At the GW (G0W0@PBEsol) level, MgPb2S3 (10-10) (space group P-3m1, No. 164) (slab thickness = 13.8 Å) shows a theoretical minimum vertical band gap of 1.889 eV.
At the TASK level, NaAsS2 (100) (space group C2/c, No. 15) (slab thickness = 13.2 Å) shows a theoretical minimum vertical band gap of 2.163 eV. In experiments on bulk NaAsS2 (P21/c), the band gap is 2.23 eV.
According to hybrid DFT (HSE06), MgZrN2 (space group I4_1/amd, No. 141) has a theoretical minimum vertical band gap of 1.606 eV.
According to HISS, Ag2HgSnS3Te (010) (space group Cm, No. 8) (slab thickness = 16.3 Å) has a theoretical minimum vertical band gap of 1.891 eV.
At the DFT-PBEsol level, the (100) surface of BaAl2Te4 (space group P4/nbm) (12.7 Å film) shows a theoretical minimum vertical band gap of 1.835 eV.
According to hybrid DFT (HSE06), SrCaNF (11-20) (space group R3m, No. 160) (slab thickness = 9.0 Å) has a theoretical minimum vertical band gap of 1.439 eV.
At the HISS level, NaGaSi (space group P6_3/mmc, No. 194) shows a theoretical minimum vertical band gap of 0.996 eV.
According to hybrid DFT (HSE06), Zn2SiO4 (101) (space group I-42m, No. 121) (slab thickness = 4.0 Å) has a theoretical minimum vertical band gap of 4.655 eV. Experiment gives bulk Zn2SiO4 (willemite, R-3) a band gap of 5.4 eV.